GGA-PBE gives orthorhombic lanthanum trifluoride (No. 62) (+1% uniaxial strain parallel to [100]) (remark: doubtful: the result may have an error that comes from the set-up or the analysis) a hole effective mass (harmonic mean over directions) of 9.059 m₀.
GGA-PBE predicts that trigonal Cu₂ZnSnO₄ (copper zinc tin oxide) (No. 164) has an enthalpy of formation of -0.81 eV/atom.
PBE+D3(BJ) predicts that rhombohedral In₂SSeTe (No. 160) (fixed Sb₂SSeTe cell) has a mean nearest-neighbour (NN) spacing of 2.740 Å.
GFN1-xTB (tight binding) gives rhombohedral bismuth(III) selenide (No. 166) a C44 of 16.03 GPa and a polycrystalline Poisson's ratio ν (Hill average) of 0.331.
GGA-PBEsol predicts that rhombohedral MgZnSn₂O₆ (magnesium zinc tin oxide) (No. 146) has a hole effective mass (harmonic mean over directions) of 2.002 m₀.
rVV10 predicts that 2H-WTe2 (P63/mmc) has a bulk modulus B_0 of 41 GPa.
GGA-PBEsol predicts that PbCdTe2 (R-3m) (+2.4% uniaxial strain along [0001], other dimensions held) has a DOS near E_F (about ±0.2 eV) of 0.111 states/eV per atom.
GGA-PBE gives trigonal Ga₅AlN₆ (gallium aluminum nitride) (No. 156) (+0.5% uniaxial strain parallel to [11-20]) a calculated band-gap energy of 2.26 eV.
rSCAN predicts that orthorhombic Pt-Sn compound PtSn₄ (No. 68) has a DOS near E_F (about ±0.2 eV) of 0.280 states/eV per atom.
PET-MAD-S 1.6 (machine-learned potential) gives trigonal Al₂AsSb (No. 156) a Voigt–Reuss–Hill shear modulus of 32.13 GPa, a polycrystalline Young's modulus (Hill) of 81.49 GPa, a C11 of 103.0 GPa, a C12 of 40.00 GPa, a C13 of 28.62 GPa and a C33 of 127.3 GPa.
r2SCAN+rVV10 gives CdI2-type nickel ditelluride a frequency of the lowest Γ-point optical mode (negative values denote imaginary frequencies) of 80.60 cm⁻¹.
SevenNet-l3i5 (machine-learned potential) gives tetragonal Fe-Pt compound Fe₃Pt (No. 115) (remark: doubtful) an enthalpy of formation of -0.15 eV/atom.
LDA gives monoclinic ZrSi₇C₅Ge₃ (No. 6) a calculated band-gap energy of 0.00 eV.
r2SCAN+D4 gives Bi2Sb2Se3Te3 (Cm) an effective mass of electrons of 0.15 m₀.
GGA-PBE predicts that orthorhombic InNbS₄ (indium niobium sulfide) (No. 65) (at p = 8 GPa) has an a of 8.229 Å, a b of 8.517 Å, a c lattice constant of 3.568 Å, a mass per unit volume of 4.462 g cm⁻³, a mean nearest-neighbour (NN) spacing of 2.415 Å and a d_min(In–first shell) of 2.481 Å.
LDA gives tetragonal Ba₂TiTaO₆ (barium titanium tantalum oxide) (No. 123) (+1.12% shear deformation between [100] and [001]) a DOS near E_F (about ±0.2 eV) of 0.229 states/eV per atom.
GGA-PBEsol predicts that monoclinic SiGe (No. 8) ((001) plane strained biaxially by +1.2%) (remark: doubtful: the gap is so narrow that the bands may be inverted) has an effective mass of electrons of 0.27 m₀.
GGA-PBE gives α-NaS (P-62m) (+0.8% biaxial strain in the (0001) plane) a V/N of 23.2 Å3/atom. In the lab, unstrained NaS (R-3m) shows a volume of 26.23 Å³/atom (diffraction).
PBE+D3(BJ) predicts that tetragonal copper gallium disulfide (No. 123) (-1.6% uniaxial strain parallel to [001]) has a mean strain normal to the load axis of 0.362 %.
GFN1-xTB (tight binding) predicts that W (Im-3m) has a V/N of 17.1 Å3/atom. In the lab, W (Im-3m) shows a volume of 15.85 Å³/atom (298 K, diffraction).
CHGNet 0.3.0 (machine-learned potential) predicts that alpha-lithium metaborate (-0.75% uniaxial strain parallel to [001]) (remark: doubtful: it relaxed to a cell whose proportions differ from the given one's by over 8%) has a total energy per atom referenced to zero strain of 0.028 meV atom⁻¹ and a longitudinal stress in uniaxial tension (+) or compression (−) of -0.139 GPa.
AM05 gives monoclinic Ti-Mo compound TiMo₇ (No. 10) (+3.6% shear deformation between [100] and [010]) a calculated band-gap energy of 0.00 eV.
HSE06 gives monoclinic YScAlN₃ (yttrium scandium aluminum nitride) (No. 8) (+3% uniaxial strain parallel to [010]) a calculated band-gap energy of 1.40 eV.
PBE+SOC gives hexagonal Au-Cd compound Au₃Cd (No. 194) a calculated band-gap energy of 0.00 eV.
GGA-PBE gives cubic LiAlIr₄O₈ (lithium aluminum iridium oxide) (No. 216) a V/N of 11.3 Å3/atom.
LAK predicts that BaCdC2O6 (R-3m) has a calculated band-gap energy of 3.51 eV.
rev-vdW-DF2 gives CrNi3Tl2Se4 (P-4m2) a mass per unit volume of 7.721 g cm⁻³, a mean nearest-neighbour (NN) spacing of 2.567 Å, an a of 3.849 Å, a c lattice constant of 13.83 Å and an average of the 4 shortest interatomic distances from the Ni site of 2.390 Å.
PBE+D3(BJ) predicts that trigonal ReMoSe₄ (rhenium molybdenum selenide) (No. 164) has a calculated band-gap energy of 0.00 eV.
GGA-PBE gives trigonal strontium cerate (No. 156) a calculated E_g (direct) of 1.907 eV.
GGA-PBEsol predicts that monoclinic AuSbTe₂O₈ (No. 3) has a V/N of 14.9 Å3/atom.
GGA-PBEsol gives tetragonal TiSi₅N₈ (No. 82) a V/N of 10.1 Å3/atom.
LDA gives trigonal YGe₂SbTe₅ (No. 156) a V/N of 28.3 Å3/atom.